DFT results

compound & space group & system & lab value & functional & result \\
\hline
GaAl5As6 & P3m1, No. 156 & - & - & DFT (PBEsol) & calculated widest gap in the density of states around EF 1.169 eV; calculated gap between the highest occupied and lowest unoccupied levels 1.169 eV \\
GaAl3N4 & Pm & - & Al0.75Ga0.25N (alloy, wurtzite, P63mc): band gap 5.25 eV (film, 300 K, deep-UV photoluminescence) & HSEsol & calculated widest gap in the density of states around EF 4.907 eV; calculated gap between the highest occupied and lowest unoccupied levels 4.907 eV \\
kyanite (Al2SiO5) & P-1 & Ge substituting for Al (site 3 of 4), 1 in 8 & undoped Al2SiO5 (kyanite, P-1): band gap 9.4 eV (300 K, normal-incidence specular reflectance) & DFT (PBEsol) & calculated widest gap in the density of states around EF 2.948 eV; calculated gap between the highest occupied and lowest unoccupied levels 0.000 eV \\
WO3 & P-421m, No. 113 & - & WO3 (phase not stated): band gap 2.8 eV (orthorhombic) & HSE06@PBE & calculated widest gap in the density of states around EF 2.759 eV; calculated gap between the highest occupied and lowest unoccupied levels 2.759 eV \\
Cd2Mn3O8 & P63mc & N substituting for O (next to 3 Mn), 1 in 16 & - & DFT (PBE) & calculated widest gap in the density of states around EF 0.513 eV; calculated gap between the highest occupied and lowest unoccupied levels 0.000 eV \\
CuGaSSe & Cc & under +0.75% of biaxial strain in the (001) plane ({001} on the underlying tetragonal axes) & unstrained CuGaSSe (I-42d): optical gap 1.92 eV (absorption) & HSE03 & calculated widest gap in the density of states around EF 1.309 eV; calculated gap between the highest occupied and lowest unoccupied levels 1.309 eV \\
SrH2 & Fm-3m, No. 225 & substitutional Ag impurity at the Sr site, 1 of 16 replaced & - & DFT (PBEsol) & calculated widest gap in the density of states around EF 1.108 eV; calculated gap between the highest occupied and lowest unoccupied levels 0.000 eV \\
Al2Se2ClBr & Pmm2, No. 25 & (001) biaxial strain ε∥ = -1.2%, ordered-cell indexing & - & B3LYP & calculated widest gap in the density of states around EF 2.349 eV; calculated gap between the highest occupied and lowest unoccupied levels 2.349 eV \\
Hf2ZrSe6 & P-3m1, No. 164 & substitutional P impurity at the Se site (site 2 of 3), 4.17% P doping & - & r2SCANh & calculated widest gap in the density of states around EF 0.474 eV; calculated gap between the highest occupied and lowest unoccupied levels 0.000 eV \\
AlB2N3 & I-4m2, No. 119 & substitutional Cd impurity at the Al site, 1 of 5 replaced & - & HSEsol & calculated widest gap in the density of states around EF 3.568 eV; calculated gap between the highest occupied and lowest unoccupied levels 0.000 eV; net magnetic moment of the simulation cell (spin only) 1 μ_B; largest on-site spin moment 0.132 μ_B \\
ordered Hf0.25Ti0.75O2 & C222, No. 21 & - & - & DFT (PBE) & calculated widest gap in the density of states around EF 2.317 eV; calculated gap between the highest occupied and lowest unoccupied levels 2.317 eV \\
beta-Si3N4 & - & - & Si3N4 (γ, spinel, Fd-3m): band gap 5.05 eV & r2SCAN+rVV10 & calculated widest gap in the density of states around EF 4.904 eV; calculated gap between the highest occupied and lowest unoccupied levels 4.904 eV \\